DFT results

| Crystal | Space group | System | Theory | Remark | Result | lab value |
|---|---|---|---|---|---|---|
| tetragonal BiCu2Ag2Sb | P-4m2 | - | r2SCAN-L | - | V/N 20.6 Å^3/atom | - |
| rhombohedral Sn2FeLiO6 | R3 | - | GGA-PBEsol | not the ground state | highest spin moment of any atom 3.883 μ_B | - |
| TaTi3C4 | Pm-3m | - | HSE03 | - | calculated electronic band gap 0.00 eV | - |
| rhombohedral ZrSi3CGe3 | R3m | - | GGA-PBEsol | - | minimum optical phonon frequency ω_min at the Γ point (imaginary modes negative) 50.18 cm⁻¹ | - |
| Pt | Fm-3m | +0.75% biaxial strain in the (111) plane | GGA-PBEsol | - | V/N 15.1 Å^3/atom | unstrained Pt (Fm-3m): volume 15.09 Å³/atom (diffraction) |
| tetragonal PbBeGe2P4 | I-4 | - | GGA-PBEsol | without LO-TO splitting | highest Γ-point phonon frequency 496 cm⁻¹ | - |
| tetragonal InZnSc2 | P4/mmm | - | GGA-PBEsol | - | D(E) averaged from about 0.2 eV below to about 0.2 eV above E_F 0.751 states/eV per atom; Fermi velocity averaged over the Fermi surface 2.767 10⁵ m/s; shear modulus (VRH average) 42.02 GPa; Young's modulus E in the Hill approximation 107.1 GPa; elastic modulus C11 105.2 GPa; elastic modulus C12 64.09 GPa | - |
| tetragonal CdGa2O4 (cadmium gallate) | P-42m | -1.2% biaxial strain parallel to (001) | r2SCAN+D4 | - | minimum optical phonon frequency ω_min at the Γ point (imaginary modes negative) 83.38 cm⁻¹; average high-frequency dielectric constant 3.572; zero-frequency electronic refractive index (directional average) 1.890; optical birefringence (extraordinary minus ordinary) 0.001 | - |
| rhombohedral LuCsSeTe | R3m | - | r2SCAN+D3(BJ)-ATM+SOC | - | V/N 34.0 Å^3/atom | - |
| YZr2N3 | I4/mmm | - | GGA-PBEsol | - | bulk resistivity × MFP, c direction 12.78 10⁻¹⁶ Ω m² | - |
| tetragonal Al3Rh2Ru | P4/mmm | - | HSE06 hybrid DFT | - | D(E) averaged from about 0.2 eV below to about 0.2 eV above E_F 0.175 states/eV per atom; shear modulus (VRH average) 128.3 GPa; Young's modulus E in the Hill approximation 322.3 GPa; elastic modulus C11 401.1 GPa; elastic modulus C12 125.9 GPa; elastic modulus C13 128.2 GPa | - |
| trigonal GaCdCsCl6 | P312 | - | MACE-MPA-0+D3(BJ) (machine-learned potential) | - | elastic modulus C44 6.87 GPa; ν_H 0.321; isotropic aggregate V_P 2.990 km s⁻¹; polycrystalline shear wave velocity 1.535 km s⁻¹; θ_D from elastic constants 160.9 K | - |
| orthorhombic Mo5Ta | Cmmm | - | r2SCAN meta-GGA | - | λ 0.298; 300 K electron mean free path 15.26 nm | - |
| orthorhombic Cd2MgSe2Te | Imm2 | constrained to the MgZn2Se2Te lattice | N12 | - | calculated electronic band gap 1.44 eV | - |
| tetragonal NiRu2W | P4/mmm | - | PBEsol+SOC | - | calculated electronic band gap 0.00 eV | - |
| vacancy-ordered double perovskite cesium hafnium chloride | - | - | GGA-PBEsol | - | ΔH_f -2.10 eV per atom | - |
| cubic Rh7Ti | Fm-3m | +1% biaxial strain parallel to (001) | DFT-LDA | - | calculated electronic band gap 0.00 eV | - |
| trigonal Cr2HfSiC4 | P3m1 | - | GGA-PBEsol | - | minimum optical phonon frequency ω_min at the Γ point (imaginary modes negative) 81.13 cm⁻¹ | - |
| zinc-blende HgSe | F-43m | -3% biaxial strain in the (111) plane, other dimensions held | GGA-PBEsol | - | ΔE vs. the undeformed cell 20.58 meV atom⁻¹; mean biaxial stress (tension positive) -3.979 GPa | - |
| CaMn2As2 | P-3m1 | +3% biaxial strain in the (0001) plane, other dimensions held | MS2 | not the ground state | magnetic moment 1.97 Bohr magnetons per atom | - |
| hexagonal Ti3N | P6322 | - | MACE-MPA-0 (machine-learned potential) | - | minimum optical phonon frequency ω_min at the Γ point (imaginary modes negative) 121.4 cm⁻¹ | - |
| orthorhombic SiSSe | Ima2 | external pressure of 8 GPa | HSE06+D3 | - | lattice parameter along the a axis 5.485 Å; cell length b 8.302 Å; c 5.339 Å; calculated density 3.801 g/cm3; average nearest-neighbour interatomic distance 2.151 Å; d_min(S–first shell) 2.108 Å | SiSSe (phase not stated) at ambient pressure: density 2.63 g/cm³ (orthorhombic, shock-synthesised) |
| orthorhombic Li2O (lithium oxide) | Pnma | - | LDA (VWN) | - | calculated electronic band gap 5.77 eV | Li2O (Fm-3m): band gap 8.0 eV |
| trigonal VTiZr2N4 | P3m1 | - | r2SCAN meta-GGA | - | calculated density 6.638 g/cm3; average nearest-neighbour interatomic distance 2.173 Å; lattice parameter along the a axis 3.022 Å; c 10.67 Å; mean distance between the vanadium site and the 6 closest atoms 2.129 Å | - |